We ran r2SCAN+rVV10 on BiBaF₅ [P2₁/c] and found that its V/N is 15.9 Å3/atom.

We ran r2SCAN+rVV10 on GaTeCl [Pnnm] and found that its V/N is 28.7 Å3/atom. In the lab, it shows a volume of 28.80 Å³/atom (diffraction).

We ran r2SCAN+rVV10 on SnBa₄S₅ [R3̄m] and found that its V/N is 31.0 Å3/atom.

When Cd₂TeSe [P4̄m2] is calculated with HSE06+D3, the V/N is 30.5 Å3/atom.

When V₄Mn₃CaO₁₂ [C2/m] is calculated with r2SCAN+U, the V/N is 10.2 Å3/atom.

When Sr2H3I [P-3m1] is calculated with DFT (r2SCAN), the V/N is 19.9 Å3/atom.

We ran DFT (r2SCAN) on Zn₁₆Cu₇Zr₆ [Fm3̄m] and found that its V/N is 14.9 Å3/atom.

When GdFe2B2 [I4/mmm] is calculated with DFT (r2SCAN), the V/N is 12.3 Å3/atom.

When Pr5Co19B6 [P6/mmm] is calculated with DFT (r2SCAN), the V/N is 12.6 Å3/atom. Experiment gives Pr5Co19B6 (P6/mmm) a volume of 12.56 Å³/atom (diffraction).

We ran DFT (r2SCAN) on Ti₅S₂ [C2/c] and found that its V/N is 15.3 Å3/atom.

We ran DFT (r2SCAN) on SrAlSi5O2N7 [P1] and found that its V/N is 12.2 Å3/atom.

We ran DFT (r2SCAN) on CeSrH₅ [Cc] and found that its V/N is 12.7 Å3/atom.

We ran r2SCAN+U on CoSm₂BaO₅ [Immm] and found that its V/N is 14.5 Å3/atom. Measurements on it find a volume of 14.54 Å³/atom (diffraction).

When Ge₂TeS [P2₁/m] is calculated with r2SCAN+rVV10, the V/N is 24.8 Å3/atom.

When Ru₂Si [Pnma] is calculated with DFT (r2SCAN), the V/N is 13.0 Å3/atom.

We ran DFT (r2SCAN) on molybdenum borocarbide [Cmcm] and found that its V/N is 10.3 Å3/atom.

We ran r2SCAN+rVV10 on Bi₂SeS₂ [R3̄m] and found that its V/N is 27.1 Å3/atom.

When CaPtSi [Pnma] is calculated with DFT (r2SCAN), the V/N is 18.6 Å3/atom.

When Ni₅Fe₇ [P4/mmm] is calculated with DFT (r2SCAN), the V/N is 11.3 Å3/atom.

When ZnCd₂Se₂S [Cmc2₁] is calculated with r2SCAN+rVV10, the V/N is 25.1 Å3/atom.

When La3Ni2Sn3 [Cmcm] is calculated with DFT (r2SCAN), the V/N is 25.2 Å3/atom.

We ran hybrid DFT (HSE06) on Cd₃O₂S [Cc] and found that its V/N is 18.8 Å3/atom.

When barium hexafluorophosphate [P4̄m2] is calculated with r2SCAN+rVV10, the V/N is 14.7 Å3/atom.

We ran r2SCAN+U on FeInB₂O₆ [R3̄] and found that its V/N is 9.7 Å3/atom.